SnC2O6 (#21) | HSE06@PBE | theoretical bandgap energy: 4.28 eV
wurtzite gallium phosphide | GFN1-xTB (tight binding) | volume per atom: 22.5 Å^3/atom [experiment: GaP (F-43m): volume 20.24 Å³/atom (diffraction)]